| Formula | Space group | System | Functional | Remark | Result | expt. |
|---|---|---|---|---|---|---|
| Cs3Rb2CuBiSb | R3m | - | HSE06 | - | a-axis lattice constant 6.426 Å; unit-cell parameter c 29.59 Å; D_calc 4.537 g/cm³; mean NN distance 3.351 Å; min. Bi–1NN distance 2.610 Å; longest Bi bond length in the first coordination shell 2.610 Å | - |
| VNO5 | P4/nmm, no. 129 | - | SevenNet-0+D3(BJ) (machine-learned potential) | - | C44 24.64 GPa; VRH Poisson's ratio 0.257; polycrystalline longitudinal elastic wave velocity vl 6.767 km s⁻¹; polycrystalline transverse sound velocity 3.873 km s⁻¹; θD from the mean sound velocity 579.4 K | - |
| V2Sr3O8 | R-3m, no. 166 | +3% biaxial strain in the (0001) plane, other dimensions held | HSE06 | - | calculated Eg^dir 5.478 eV; E(ε) − E(0) 11.84 meV/atom; half-trace of the in-plane stress tensor (compression negative) 4.478 GPa | unstrained V2Sr3O8 (rhombohedral, R-3m): optical gap = 3.85 eV (fundamental absorption boundary, optical absorption) |
| Cu2Rh5Mn | I4/mmm, no. 139 | +0.8% biaxial strain in the (100) plane | HSE06 | - | mean atomic volume 13.5 A^3/atom | - |
| ZrAl4GeO10 | Amm2, no. 38 | - | HSE06 | - | calculated energy gap 5.85 eV | - |
| AlB4P5 | R3m, no. 160 | - | PET-MAD-S 1.6 (machine-learned potential) | without LO-TO splitting | highest-frequency Γ mode without LO–TO splitting 785 1/cm | - |
| ordered Ga0.5In0.5P0.5As0.5 | Pmm2, no. 25 | - | evGW0@r²SCAN | - | calculated Eg^dir 1.235 eV | - |
| PbCr5 | Cmmm, no. 65 | - | SCAN | - | density of states within about 0.2 eV of the Fermi energy 0.591 states/eV per atom | - |
| Ag3AsO4 | P-43n, no. 218 | -1% biaxial strain in the (001) plane | r2SCAN | - | calculated energy gap 0.00 eV | Ag3AsO4 (P-43n): optical gap = 1.55 eV (from a Tauc plot for direct transitions, at an unstated temperature, by diffuse reflectance, on a powder) |
| La8AsP3Sb4 | I4/mmm | - | HSE06 | - | mean atomic volume 31.6 A^3/atom | - |
| GaCr2C MAX phase | - | - | PET-OMat-S (machine-learned potential) | - | mean atomic volume 11.2 A^3/atom | - |
| Mg2SSe | I-42d | - | vdW-DF2 | - | mean atomic volume 25.5 A^3/atom | - |
| KScTe2 | R-3m | on the lattice of RbScTe2 | r2SCAN | - | bulk modulus 26 GPa | - |
| Rh3Nb | P6_3/mmc, no. 194 | - | PET-OMAD-S (machine-learned potential) | - | C44 115.5 GPa; VRH Poisson's ratio 0.295; polycrystalline longitudinal elastic wave velocity vl 6.190 km s⁻¹; polycrystalline transverse sound velocity 3.337 km s⁻¹; θD from the mean sound velocity 457.8 K | - |
| Sn2Mn3 | Pnma, no. 62 | - | PBEsol | - | a-axis lattice constant 7.257 Å; unit-cell parameter b 5.276 Å; unit-cell parameter c 8.252 Å; D_calc 8.455 g/cm³; mean NN distance 2.560 Å; min. Sn–1NN distance 2.579 Å | a = 7.555, b = 5.499, c = 8.584 Å (X-ray powder diffraction, on the paper's own axes) |
| GaRhHf | P-62m, no. 189 | - | optB88-vdW | - | mean atomic volume 16.9 A^3/atom | - |